Calculated properties

Ba4ZnO5 [I4] | DFT (PBEsol) (remark: without LO-TO splitting) | highest zone-center phonon frequency: 456 cm⁻¹
tetragonal PbO₂ [I4₁/amd], +3% biaxial strain in the (100) plane | DFT (PBEsol) (remark: without LO-TO splitting) | highest zone-center phonon frequency: 624 cm⁻¹ [observed: unstrained PbO2 (P42/mnm): highest zone-centre phonon 653 cm⁻¹ (Raman)]
rhombohedral AuAgBr₆ [R-3] | PET-MAD-S 1.6 (machine-learned potential) (remark: without LO-TO splitting) | highest zone-center phonon frequency: 202 cm⁻¹
Ba2ZnCd3Ge4 [C222], on the lattice of Ba2MgCd3Ge4 | PET-MAD-S 1.6 (machine-learned potential) (remark: without LO-TO splitting) | highest zone-center phonon frequency: 180 cm⁻¹
MoSi2-type Au₂Al | DFT (r2SCAN) (remark: without LO-TO splitting) | highest zone-center phonon frequency: 193 cm⁻¹
rocksalt GaN [Fm-3m] | DFT (PBEsol) (remark: without LO-TO splitting) | highest zone-center phonon frequency: 247 cm⁻¹ [observed: GaN (F-43m): highest zone-centre phonon 552 cm⁻¹]
rhombohedral HgAl₄As₄Se [R3m] | DFT (PBEsol) (remark: without LO-TO splitting) | highest zone-center phonon frequency: 383 cm⁻¹
monoclinic AgP₂ [P2₁/c], +1% biaxial strain in the (100) plane | DFT (PBEsol) (remark: without LO-TO splitting) | highest zone-center phonon frequency: 462 cm⁻¹